Simulation summary

| Crystal | Space group | System | Functional | Remark | Result | experiment |
|---|---|---|---|---|---|---|
| CO2 | No. 64 | external pressure of 0.5 GPa | LDA | - | bulk elastic modulus 20 GPa | CO2 (Pa-3) at ambient pressure: bulk modulus = 6.35 GPa (150 K, adiabatic) |
| W2Co3Ni3 | No. 155 | biaxially strained by +0.75% in the (0001) plane | r²SCAN | - | (0001) out-of-plane strain -0.728 % | - |
| Ca2MoO4 | No. 64 | external pressure of 8 GPa | r²SCAN | - | extinction coefficient k at 589 nm 0.121; refractive index n (λ = 193 nm) 1.955; extinction coefficient k at 193 nm 0.922 | - |
| Ba2RhPdSn4 | No. 38 | - | PBEsol | - | electronic DOS in a window of about ±0.2 eV centered on the Fermi energy 0.446 states/eV per atom | - |
| WMoIr2Co4 | No. 38 | - | AM05 | - | electronic DOS in a window of about ±0.2 eV centered on the Fermi energy 0.811 states/eV per atom; spin polarisation near the Fermi level 6.95 %; max. atomic spin moment ms 0.600 μ_B | - |
| Hf4RhCu | No. 65 | - | r²SCAN | - | electronic DOS in a window of about ±0.2 eV centered on the Fermi energy 0.532 states/eV per atom | - |
| AgAu2InBi2 | No. 115 | at the lattice parameters of AgAu2InSb2 | TM | - | computed bandgap 0.0 eV | - |
| C15 ZrCo2 | Fd-3m | - | BLYP | doubtful: it includes the strain energy of another functional's geometry | E_form -0.3 eV/atom | formation enthalpy = -107 kJ/mol (298 K, direct synthesis calorimetry) |